crystal & space group & system & method & result & measured \\
\hline
C34H28N4 & C2/m, #12 & at 3 GPa & HSE06+D3(BJ) & calculated band gap 1.63 eV & - \\
cubic boron nitride & - & biaxial ε_∥ = -1%, (111) plane & PET-OMat-S (machine-learned potential) & volume 5.8 Å³ per atom & unstrained BN (F-43m): volume 5.91 Å³/atom (diffraction) \\
Al4Co3Fe & P4/mmm, #123 & - & DFT-PBEsol & magnetic moment 0.03 μB per atom & - \\
BeSiN2 (beryllium silicon nitride) & P3m1, #156 & - & PET-MAD-S 1.6 (machine-learned potential) & volume 8.4 Å³ per atom & BeSiN2 (Pna21): volume 8.36 Å³/atom (diffraction) \\
Cd5MgSeTe5 & P3m1, #156 & keeping the MgZn5SeTe5 lattice & SCAN0 & calculated smallest direct gap 2.778 eV & - \\
Ni3Cu3Co2 & Pm, #6 & - & TASK & magnetic moment 0.69 μB per atom & - \\
Zr3Sr4O10 & I4/mmm, #139 & +2% axial strain in the [110] direction & DFT-r2SCAN & lattice constant a 4.171 Å; lattice constant c 29.18 Å; density 5.131 g/cm³; mean distance to the nearest neighbour 2.213 Å; shortest distance from Zr to its first shell of neighbours 2.069 Å; longest distance from Zr to its first shell of neighbours 2.099 Å & - \\
HfZrO4 & P-4m2 & +2.4% biaxial strain in the (001) plane, other dimensions held & GW (G0W0 from PBE) & calculated smallest direct gap 5.508 eV & - \\